[r2SCAN+rVV10] ramsdellite-type TiO2, at 20 GPa: volume = 8.7 Å³/atom; vs observed: TiO2 (Pnma) at ambient pressure: volume 11.43 Å³/atom (diffraction)
[r2SCAN] Pt7Ni (space group Fm-3m), -1% biaxial strain in the (001) plane: volume = 14.7 Å³/atom
[PBEsol] AlGaN2 (space group R-3m, no. 166): volume = 8.9 Å³/atom
[r2SCAN] Mn6N (space group P-31m, no. 162): volume = 9.8 Å³/atom